Computed values

Compound  Space group  Case  Method  Result  experimental value
cubic RhNaTl<sub>2</sub>F<sub>6</sub>  Fm-3m, no. 225  -  r²SCAN  ρ 7.091 g/cm3; ⟨d<sub>NN</sub>⟩ 2.218 angstrom; lattice parameter a 8.470 angstrom; average nearest-neighbor distance at the 12-coordinate Tl site 2.997 angstrom  density = 7 g/cm³ (elpasolite, powder), a = 8.526 Å (elpasolite, powder)
rhombohedral Al<sub>2</sub>CuNi  R3m, no. 160  -  GGA-PBEsol  ρ 5.593 g/cm3; ⟨d<sub>NN</sub>⟩ 2.467 angstrom; lattice parameter a 2.728 angstrom; unit-cell edge length c 24.35 angstrom; average nearest-neighbor distance at the 12-coordinate Ni site 2.592 angstrom  -
Ta2VB6  R-3m  -  GGA-PBEsol  ρ 10.19 g/cm3; ⟨d<sub>NN</sub>⟩ 1.953 angstrom; lattice parameter a 5.289 angstrom; unit-cell edge length c 9.643 angstrom; mean Ta–neighbor distance (12 nearest neighbors) 2.388 angstrom; mean V–neighbor distance (12 nearest neighbors) 2.381 angstrom  -
trigonal MoTaN  P3m1, no. 156  -  GGA-PBEsol  ρ 12.72 g/cm3; ⟨d<sub>NN</sub>⟩ 2.120 angstrom; lattice parameter a 3.068 angstrom; unit-cell edge length c 4.655 angstrom; average nearest-neighbor distance at the 3-coordinate Ta site 2.137 angstrom  -
tetragonal HgMg<sub>2</sub>SSe<sub>2</sub>  I-4m2, no. 119  -  GGA-PBEsol  ρ 4.720 g/cm3; ⟨d<sub>NN</sub>⟩ 2.532 angstrom; lattice parameter a 4.220 angstrom; unit-cell edge length c 17.35 angstrom; average nearest-neighbor distance at the 4-coordinate Mg site 2.517 angstrom  -
tetragonal Ga<sub>2</sub>InPSb<sub>2</sub>  I-4m2, no. 119  -  r²SCAN  ρ 5.281 g/cm3; ⟨d<sub>NN</sub>⟩ 2.577 angstrom; lattice parameter a 4.262 angstrom; unit-cell edge length c 18.30 angstrom; average nearest-neighbor distance at the 4-coordinate Sb site 2.701 angstrom  -
tetragonal Cu<sub>2</sub>BaAs<sub>2</sub>  I4/mmm, no. 139  -  r²SCAN  ρ 6.619 g/cm3; ⟨d<sub>NN</sub>⟩ 2.645 angstrom; lattice parameter a 4.208 angstrom; unit-cell edge length c 11.74 angstrom; average nearest-neighbor distance at the 4-coordinate As site 2.453 angstrom  a = 4.446, c = 10.07 Å
sphalerite-type cadmium selenide  -  -0.5% (001) biaxial strain  GGA-PBEsol  ρ 5.666 g/cm3; ⟨d<sub>NN</sub>⟩ 2.631 angstrom; shortest Se–neighbor distance in the first coordination shell 2.631 angstrom; maximum distance from Se to its first-shell neighbors 2.631 angstrom; relative change in the (001) interplanar spacing 0.721 %  unstrained CdSe (zinc blende, F-43m): density = 5.66 g/cm³
HfNbGe2  P4/mmm  -  GGA-PBEsol  ρ 9.396 g/cm3; ⟨d<sub>NN</sub>⟩ 2.639 angstrom; lattice parameter a 3.735 angstrom; unit-cell edge length c 5.278 angstrom; average nearest-neighbor distance at the 6-coordinate Ge site 2.640 angstrom  -
rhombohedral NaPCO  R3m, no. 160  -  GGA-PBEsol  ρ 1.641 g/cm3; d<sub>avg</sub> (P site to first-shell neighbours) 1.594 angstrom  -
K3NaBr4  Pm-3m  -  GGA-PBEsol  ρ 2.870 g/cm3; ⟨d<sub>NN</sub>⟩ 3.216 angstrom; lattice parameter a 6.432 angstrom; mean Na–neighbor distance (6 nearest neighbors) 3.216 angstrom; mean K–neighbor distance (6 nearest neighbors) 3.216 angstrom  -
Sc2AlIn5  I4/mmm  -  GGA-PBEsol  ρ 6.771 g/cm3; ⟨d<sub>NN</sub>⟩ 3.105 angstrom; lattice parameter a 6.209 angstrom; unit-cell edge length c 8.789 angstrom; mean Al–neighbor distance (12 nearest neighbors) 3.106 angstrom; mean In–neighbor distance (12 nearest neighbors) 3.106 angstrom  -
cubic K<sub>3</sub>CsCl<sub>4</sub>  Pm-3m, no. 221  -  GGA-PBEsol  ρ 2.397 g/cm3; ⟨d<sub>NN</sub>⟩ 3.238 angstrom; lattice parameter a 6.476 angstrom; mean K–neighbor distance (6 nearest neighbors) 3.238 angstrom; mean Cs–neighbor distance (6 nearest neighbors) 3.238 angstrom  -
tetragonal In<sub>2</sub>PN  P-4m2, no. 115  -  GGA-PBEsol  ρ 5.694 g/cm3; ⟨d<sub>NN</sub>⟩ 2.294 angstrom; mean P–neighbor distance (4 nearest neighbors) 2.488 angstrom; mean N–neighbor distance (4 nearest neighbors) 2.230 angstrom  -
hexagonal Pt<sub>5</sub>Ca  P6/mmm, no. 191  -  GGA-PBEsol  ρ 15.77 g/cm3; ⟨d<sub>NN</sub>⟩ 2.729 angstrom; lattice parameter a 5.311 angstrom; unit-cell edge length c 4.376 angstrom; d<sub>avg</sub> (Pt site to first-shell neighbours) 2.666 angstrom  a = 5.322, c = 4.368 Å (Cu5Ca type)
NiAs-type titanium arsenide  -  -  GGA-PBEsol  ρ 5.948 g/cm3; ⟨d<sub>NN</sub>⟩ 2.579 angstrom; lattice parameter a 3.613 angstrom; unit-cell edge length c 6.065 angstrom; average nearest-neighbor distance at the 6-coordinate As site 2.579 angstrom  a = 3.64, c = 6.15 Å (β, NiAs type)